Calculated properties

According to r2SCAN, orthorhombic Ca2YP in Pnma (no spin) has an atomic volume of 29.3 Å³/atom.
According to r²SCAN+rVV10, tetragonal Cu4AgZn4Ga in P4/m has an atomic volume of 13.0 Å³/atom.
According to r²SCAN+U, monoclinic Cu2O(O2) in P2/c has an atomic volume of 10.1 Å³/atom.
According to r2SCAN, hexagonal HfNbMn4 in P6_3mc has an atomic volume of 15.3 Å³/atom.
At the r²SCAN+rVV10 level, monoclinic FeGeTe3 in P2_1/m shows an atomic volume of 25.8 Å³/atom.
According to r²SCAN+U+rVV10, Bi2Co2Ga2O9 in Pbam (no spin) has an atomic volume of 12.1 Å³/atom.
According to r²SCAN+rVV10, monoclinic Y2Sc2ZrP3 in P2_1/c has an atomic volume of 20.0 Å³/atom.
At the r²SCAN+rVV10 level, rhombohedral YBiO in R-3m shows an atomic volume of 23.6 Å³/atom.
According to r2SCAN, tetragonal Au2RuO6 in P4_2/mnm has an atomic volume of 11.5 Å³/atom.
According to r²SCAN+rVV10, BiNbSbSe6 in P1 has an atomic volume of 26.7 Å³/atom.
According to r²SCAN+U, LiCuMg5NiO8 in Immm has an atomic volume of 9.1 Å³/atom.
At the r²SCAN+rVV10 level, RuO(NO3)2 in P21/c shows an atomic volume of 11.8 Å³/atom.
Experimentally, MnFe2O4 (Fd-3m) has a volume of 10.96 Å³/atom (diffraction). At the r²SCAN+U level, tetragonal manganous ferrite in P4_122 shows an atomic volume of 11.0 Å³/atom.
When S (Fddd) is measured, the volume is 25.78 Å³/atom (diffraction). According to r²SCAN+rVV10, S in P2/c (no spin) has an atomic volume of 28.4 Å³/atom.
According to r2SCAN, triclinic AuInGa2O6 in P-1 has an atomic volume of 11.2 Å³/atom.
At the r2SCAN level, hexagonal LiBe3AlC2H2 in P6_3mc shows an atomic volume of 8.8 Å³/atom.
At the r2SCAN level, monoclinic TaV5C3 in C2/m shows an atomic volume of 11.6 Å³/atom.
At the r²SCAN+rVV10 level, orthorhombic Zn2GaSbN4 in Pna2_1 shows an atomic volume of 12.3 Å³/atom.
At the HSE06 level, triclinic NaLiLu2(NO3)8 in P1 shows an atomic volume of 17.6 Å³/atom.
At the r²SCAN+rVV10 level, AgSbTe3 in P21/m shows an atomic volume of 28.6 Å³/atom.
In experiments on Ba2Ge (Pnma), the volume is 38.42 Å³/atom (diffraction). According to r2SCAN, cubic Ba2Ge in Fm-3m has an atomic volume of 43.0 Å³/atom.
At the r²SCAN+rVV10 level, SnTaO4 in I-42m shows an atomic volume of 14.0 Å³/atom.
At the r2SCAN level, tetragonal Mn4N3 in P4/mmm shows an atomic volume of 10.2 Å³/atom.
In the lab, AlAs (F-43m) shows a volume of 22.67 Å³/atom (diffraction). According to r2SCAN, wurtzite aluminium arsenide in P6_3mc has an atomic volume of 22.9 Å³/atom.